Mg₅ZnTe₃Se₃ in R3 | r²SCAN | calculated VBM–CBM gap: 2.39 eV
ScGe₂ in Cmcm, +2% biaxial strain in the (001) plane | r²SCAN (remark: without LO-TO splitting) | highest optical phonon frequency at Γ: 263 1/cm
Ta₃B₂S in P6₃/mmc | MACE-MPA-0 (machine-learned potential) | C44: 165.4 GPa | Poisson's ratio (Voigt–Reuss–Hill average): 0.264 | isotropic aggregate V_P: 5.780 km/s | transverse sound velocity v_t of the polycrystalline aggregate: 3.271 km/s | elastic-constant Debye temperature T_D: 458.5 K
Mo₃SnS₇Te in P3m1, -0.5% uniaxial strain along [1-100] | optB88-vdW | DOS near E_F (about ±0.4 eV): 0.096 states/eV per atom
TiPdAl in P6₃/mmc | vdW-DF3-opt1 | V/N: 15.1 Å3/atom
Ca2CoNi2 in C2/m | PBEsol (remark: not the ground state) | ρ: 4.917 g/cm³ | average nearest-neighbor distance: 2.582 angstrom | lattice parameter a: 6.342 angstrom | b-axis length: 8.766 angstrom | unit-cell edge length c: 4.043 angstrom | conventional-cell β: 129.6 deg
GeHgS₂ in P3̄m1, on the lattice of SnHgS2 | r²SCAN | average nearest-neighbor distance: 2.783 angstrom | mean bond length between the Ge site and its 6 nearest neighbours: 2.492 angstrom
KFe₂IO₆ in R3 | r²SCAN+rVV10 (remark: doubtful) | harmonic mean of the directional hole effective masses: 2.652 m0
LiSc₂TaO₆ in R3 | optPBE-vdW | frequency of the lowest Γ-point optical mode (negative values denote imaginary frequencies): 156.5 1/cm
Ag3Bi in Pmmn | rSCAN | DOS near E_F (about ±0.2 eV): 0.322 states/eV per atom
Cd₃HgTe₄ in Pm | SevenNet-l3i5 (machine-learned potential) | V/N: 36.6 Å3/atom
Ca₂La₂Ir₃RuSn₄ in Fmm2 | PET-MAD-S 1.6 (machine-learned potential) | bulk modulus B: 62 GPa
Cd₂SnGeP₄ in I4̄ | revTPSS | harmonic mean of the directional hole effective masses: 0.155 m0
Ga5N2PAs2 in R3m, on the lattice of Al5N2PAs2 | HSEsol | DOS near E_F (about ±0.2 eV): 0.054 states/eV per atom
Sr4Sc4In3Ga in I4mm, +2% uniaxial strain along [110] | PBEsol (remark: without LO-TO splitting) | highest optical phonon frequency at Γ: 223 1/cm
zinc-blende BeTe | r²SCAN | directionally averaged lattice thermal conductivity κ_L at 300 K: 78.46 W/(m·K) | orientation-averaged phonon thermal conductivity at 300 K for isotopically pure material: 157.8 W/(m·K)
Cd₄SSeTe₂ in R3m, at 3 GPa | SevenNet-l3i5 (machine-learned potential) | frequency of the lowest Γ-point optical mode (negative values denote imaginary frequencies): 38.28 1/cm
Sr₃SeTe₂ in P3̄m1, on the lattice of Ba3SeTe2 | LDA | calculated VBM–CBM gap: 1.74 eV
Mg2HgZn2S5 in R3m | r²SCAN | harmonic mean of the directional hole effective masses: 0.557 m0
Mn2Ge in P63/mmc, -0.5% biaxial strain in the (0001) plane | PBEsol | frequency of the lowest Γ-point optical mode (negative values denote imaginary frequencies): -73.84 1/cm
HfZrGe in P4/nmm | PET-OMAD-S (machine-learned potential) | frequency of the lowest Γ-point optical mode (negative values denote imaginary frequencies): 88.27 1/cm
V5Mo2 in R-3m | PET-OMat-S (machine-learned potential) | shear modulus (VRH average): 29.52 GPa | VRH Young's modulus: 84.25 GPa | C11: 231.5 GPa | C12: 164.6 GPa | C13: 180.2 GPa | C33: 224.6 GPa
wurtzite MgTe in P63mc, -1.5% biaxial strain in the (0001) plane | PBEsol | V/N: 32.8 Å3/atom [measured: unstrained MgTe (P63mc): volume 32.42 Å³/atom (diffraction)]
Y₆Al₂O in Fm3̄m | PET-OMAD-S (machine-learned potential) | isotropic aggregate V_P: 4.977 km/s | transverse sound velocity v_t of the polycrystalline aggregate: 2.913 km/s | elastic-constant Debye temperature T_D: 335.3 K
CsAgO₂ in Pmmm | LDA | harmonic mean of the directional hole effective masses: 1.672 m0
Rb₂PdH₆ in Fm3̄m, +0.8% uniaxial strain along [110] | HSE06 | calculated direct band gap: 4.508 eV
Fr₂Na₃BrCl₄ in Cm | PBEsol | transverse sound velocity v_t of the polycrystalline aggregate: 1.463 km/s | elastic-constant Debye temperature T_D: 154.5 K
rhombohedral Al₄C₃, +3% uniaxial strain along [11-20], other dimensions held | GW (G0W0 from HSE06) | calculated direct band gap: 2.960 eV
Al₂HfN₂ in C2/m | HSE06+D3(BJ) | DOS near E_F (about ±0.4 eV): 0.252 states/eV per atom
BaMgCu₂ in R3̄m | LDA | E_form: -0.03 eV atom⁻¹
Cd₂LaS₃ in P3̄m1 | r²SCAN+SOC | DOS near E_F (about ±0.2 eV): 0.403 states/eV per atom
Cs₂TeSOF₄ in Cm | HSE06 (remark: doubtful) | harmonic mean of the directional hole effective masses: 4.245 m0